First-principles data

formula & space group & theory & atomic volume [Å³ per atom] & observed \\
\hline
WMoS4 & Cmm2 & r2SCAN+rVV10 & 18.4 & - \\
tetragonal AgCu$_2$MnS$_4$ & I$\bar{4}$2m & DFT (r2SCAN) & 19.0 & - \\
bowieite (Rh$_2$S$_3$) & - & DFT (r2SCAN) & 15.8 & volume 15.54 Å³/atom (diffraction) \\
cubic Co$_2$MnS$_4$ & Fd$\bar{3}$m & DFT (r2SCAN) & 16.0 & - \\
hexagonal MgRh$_6$P$_4$ & P$\bar{6}$m2 & DFT (r2SCAN) & 13.7 & volume 13.69 Å³/atom (diffraction) \\
monoclinic LiVO$_2$ & C2/m & r2SCAN+U & 8.9 & - \\
CdZnTeSe & Cc & r2SCAN+rVV10 & 28.1 & - \\
cubic Y$_2$C & Fd$\bar{3}$m & DFT (r2SCAN) & 23.0 & Y2C (R-3m): volume 22.71 Å³/atom (diffraction) \\
Mg2WO5 & Cmcm & DFT (r2SCAN) & 12.0 & - \\
KNaGdNbO5 & P4/nmm & DFT (r2SCAN) & 14.6 & - \\
monoclinic KBiO$_2$ & C2/c & DFT (r2SCAN) & 19.1 & volume 18.92 Å³/atom (diffraction) \\
monoclinic LiPr$_2$(CN$_2$)$_2$F$_3$ & C2/c & DFT (r2SCAN) & 12.3 & - \\